Simulation summary

Task: estimate the r2SCAN meta-GGA result for monoclinic Ag1 Mn1 O8 Se2 (C2/m).
Answer: theoretical minimum vertical gap between the valence and conduction bands 0.71 eV

Q: What does HSE06 hybrid DFT give for InGaAl2O6 (C2/c)?
A: The theoretical minimum vertical gap between the valence and conduction bands is 3.54 eV and the theoretical band gap in the presence of spin-orbit coupling is 3.55 eV.

Q: What does r2SCAN meta-GGA give for triclinic As1 Li1 Se2 (P1)?
A: The theoretical minimum vertical gap between the valence and conduction bands is 1.05 eV.
When As1 Li1 Se2 (Cc) is measured, the band gap is 1.11 eV (powder).

Q: What does r2SCAN meta-GGA give for monoclinic Mg1 S17 Th8 (C2/m)?
A: The theoretical minimum vertical gap between the valence and conduction bands is 2.23 eV and the theoretical band gap in the presence of spin-orbit coupling is 2.11 eV.

Task: estimate the HSE06 hybrid DFT result for monoclinic Cl2 Cu3 F6 Ti1 (C2/m).
Answer: theoretical minimum vertical gap between the valence and conduction bands 0.33 eV

Q: What does r2SCAN+U+rVV10 give for triclinic Cl6 Ga1 Na2 Ti1 (P1)?
A: The theoretical minimum vertical gap between the valence and conduction bands is 1.58 eV.

Task: estimate the HSE06 hybrid DFT result for monoclinic In3 K1 S5 (C2/m).
Answer: theoretical minimum vertical gap between the valence and conduction bands 2.52 eV and theoretical band gap in the presence of spin-orbit coupling 2.43 eV

Q: What does HSE06 hybrid DFT give for orthorhombic K2 Pa2 S5 (Cmce)?
A: The theoretical minimum vertical gap between the valence and conduction bands is 0.77 eV.